{"formula": "Lu2Ru", "sg": "I4/mcm", "xc": "r²SCAN", "formation energy [eV/atom]": -0.41}
{"formula": "orthorhombic Sc2Cu3Al5", "sg": "Cmc21, orthorhombic", "case": "(041) facet", "xc": "r²SCAN", "surface energy [J/m2]": 1.54}
{"formula": "Y2AlGe2Si", "sg": "Pnma", "xc": "r2SCAN with the coupling to phonons", "Sommerfeld coefficient γ in r2SCAN, with any correction for spin-orbit coupling [mJ/(mol K²)]": 8.75}
{"formula": "tetragonal AgCuZnSnTe4", "sg": "I-4, tetragonal", "xc": "Boltzmann equation in r2SCAN", "remark": "without scattering by electrons", "ratio of the lattice thermal conductivity in r2SCAN at 300 K in the best direction to that in the worst": 1.2, "lattice thermal conductivity in r2SCAN at 300 K in the worst direction [W/(m K)]": 3.04, "mean lattice thermal conductivity at 300 K by the Boltzmann equation in r2SCAN [W/(m K)]": 3.45}
{"formula": "monoclinic LaCuTeS", "sg": "P21/c, monoclinic", "xc": "HSE06", "complexity factor of the holes in HSE06": 0.8, "hole mass in HSE06, in the lightest direction [mₑ]": 0.36, "hole mass in HSE06, in the heaviest direction [mₑ]": 0.68, "least vertical distance from the holes' band to the next, near its edge, in HSE06 [eV]": 0.16, "assured complexity factor of the holes in HSE06": 0.8, "assured density-of-states mass of the holes in HSE06 [mₑ]": 0.39}
{"formula": "hexagonal SrCa2Lu6O12", "sg": "P-6, hexagonal", "xc": "r²SCAN", "net magnetic moment [μB/atom]": 0.00}
{"formula": "orthorhombic Cs2Cd3Te4", "sg": "Ibam, orthorhombic", "xc": "Boltzmann equation in r2SCAN+rVV10", "share of the lattice thermal conductivity that is tunnelling between modes at 300 K by the Boltzmann equation in r2SCAN [%]": 20.00, "ratio of the best direction's lattice thermal conductivity to the worst's at 300 K by the Boltzmann equation in r2SCAN": 1.36, "lattice thermal conductivity in its worst direction at 300 K by the Boltzmann equation in r2SCAN [W/(m K)]": 0.44, "mean width of the phonons, as a share of their frequency, at 300 K by the Boltzmann equation in r2SCAN [%]": 3.80, "mean lattice thermal conductivity in r2SCAN with dispersion forces at 300 K [W/(m K)]": 0.53}
{"formula": "Ba3GaN", "sg": "Imma", "case": "no spin", "xc": "rev-vdW-DF2", "volume [Å³/atom]": 32.2}
{"formula": "CsCuZrSe3", "sg": "Cmcm", "case": "(011) surface", "xc": "r²SCAN", "surface energy [J/m2]": 0.36}
{"formula": "hexagonal Hf3Cu4Si2", "sg": "P-62m, hexagonal", "xc": "r²SCAN", "spin polarisation of the current, negative for the minority spin [%]": 0.00, "lowest plasma frequency of any direction [eV]": 2.45, "highest plasma frequency of any direction [eV]": 2.51, "resistivity times mean free path [10⁻¹⁶ Ω m²]": 27.2, "resistivity times mean free path, along the best axis [10⁻¹⁶ Ω m²]": 26.6, "resistivity times mean free path, along the worst axis [10⁻¹⁶ Ω m²]": 27.6}
{"formula": "orthorhombic Bi4O4Se3", "sg": "Amm2, orthorhombic", "xc": "r²SCAN", "formation energy [eV/atom]": -0.90}
{"formula": "monoclinic ScZr4N", "sg": "C2/c, monoclinic", "xc": "r²SCAN", "net magnetic moment [μB/atom]": 0.00}
{"formula": "Nb4Co4Si7", "sg": "I4/mmm", "case": "(101) surface, no spin", "xc": "r²SCAN", "surface energy [J/m2]": 2.46}
{"formula": "B19 AuCd", "xc": "r²SCAN", "volume [Å³/atom]": 18.8, "experiment": "volume = 18.27 Å³/atom (diffraction)"}
{"formula": "orthorhombic TaMo3", "sg": "Immm, orthorhombic", "xc": "r²SCAN", "net magnetic moment [μB/atom]": 0.00}
{"formula": "W3Si4", "sg": "I4/mmm", "xc": "Ziman's formula (on r2SCAN's electron-phonon coupling, with PBEsol's spin-orbit correction)", "rise of the phonon-limited resistivity with temperature at 300 K in r2SCAN, with any correction for spin-orbit coupling [% per K]": 0.399}
{"formula": "tetragonal RuRh2", "sg": "I4/mmm, tetragonal", "xc": "r2SCAN+rVV10", "formation energy [eV/atom]": 0.01}
{"formula": "Zr3O3N2", "sg": "Cmcm", "xc": "HSE06+D3", "formation energy [eV/atom]": -2.71}
{"formula": "rhombohedral Co2CuSi4", "sg": "R-3m, rhombohedral", "xc": "r²SCAN", "net magnetic moment [μB/atom]": 0.00}
{"formula": "CsDyBeTe3", "sg": "Cmcm", "xc": "r2SCAN+rVV10", "volume [Å³/atom]": 34.7}
{"formula": "monoclinic CoIn2Si2", "sg": "C2/m, monoclinic", "xc": "r²SCAN", "calculated band gap [eV]": 0.00}
{"formula": "LuMoO4", "sg": "P-1", "xc": "r2SCANh", "formation energy [eV/atom]": -2.82}
{"formula": "orthorhombic SrPtSn", "sg": "Pnma, orthorhombic", "case": "(210) facet", "xc": "r²SCAN", "surface energy [J/m2]": 0.78}
{"formula": "orthorhombic YCoSn", "sg": "Pnma, orthorhombic", "xc": "r²SCAN", "magnetisation [T]": 0.00, "size of the spin polarisation at Fermi level [%]": 0.00, "lead of parallel spins over the best other order [meV per magnetic atom]": -55}
{"formula": "tetragonal Sc3HfO", "sg": "P4/mmm, tetragonal", "xc": "r2SCAN+rVV10", "largest atomic moment [μB]": 0.91, "magnetisation [T]": 0.00, "size of the spin polarisation at Fermi level [%]": 0.00, "lead of parallel spins over the best other order [meV per magnetic atom]": -63}
{"formula": "orthorhombic PdAu2Ga3", "sg": "Pmc21, orthorhombic", "xc": "r²SCAN", "bulk modulus [GPa]": 118}
{"formula": "Mg2CoNb2O8", "sg": "C2/c", "xc": "HSE06", "remark": "without scattering by spins", "lattice thermal conductivity along a at 300 K by the Boltzmann equation in HSE06 [W/(m K)]": 4.05, "lattice thermal conductivity along b at 300 K by the Boltzmann equation in HSE06 [W/(m K)]": 4.28, "lattice thermal conductivity along c at 300 K by the Boltzmann equation in HSE06 [W/(m K)]": 5.65, "mean lattice thermal conductivity with one isotope of each element at 300 K by the Boltzmann equation in HSE06 [W/(m K)]": 4.67, "lattice thermal conductivity in its best direction at 300 K by the Boltzmann equation in HSE06 [W/(m K)]": 5.76}
{"formula": "cubic TaMnCo4", "sg": "F-43m, cubic", "xc": "phonons alone in PBEsol, with the spins held in order, at 300 K", "phonon-limited mean free path of electrons at 300 K [nm]": 5.7, "phonon-limited resistivity at 300 K [μΩ cm]": 32.44}
{"formula": "wurtzite-derived Zn2PN3", "xc": "r²SCAN", "lattice thermal conductivity in its best direction at 300 K by the Boltzmann equation in r2SCAN [W/(m K)]": 33.76, "rise in the lattice thermal conductivity in r2SCAN at 300 K with one isotope of each element [%]": 4.73}
{"formula": "InGa2N3", "sg": "Cmc21", "xc": "Boltzmann equation in the hybrid HSE06", "share of the lattice thermal conductivity that is tunnelling between modes at 300 K by the Boltzmann equation in HSE06 [%]": 0.17, "ratio of the best direction's lattice thermal conductivity to the worst's at 300 K by the Boltzmann equation in HSE06": 1.11, "lattice thermal conductivity in HSE06 at 300 K in the worst direction [W/(m K)]": 66.96, "mean width of the phonons, as a share of their frequency, at 300 K by the Boltzmann equation in HSE06 [%]": 0.25, "mean lattice thermal conductivity at 300 K by the Boltzmann equation in HSE06 [W/(m K)]": 70.83}
{"formula": "KZrVF7", "sg": "Pnna", "xc": "Boltzmann equation in r2SCAN+U", "share of the lattice thermal conductivity that is tunnelling between modes at 300 K by the Boltzmann equation in r2SCAN+U [%]": 55.12, "mean width of the phonons, as a share of their frequency, in r2SCAN+U at 300 K [%]": 6.7}
{"formula": "tetragonal Mn2Fe5Al", "sg": "P4/mmm, tetragonal", "xc": "r²SCAN", "shear modulus [GPa]": 77, "Young's modulus [GPa]": 198}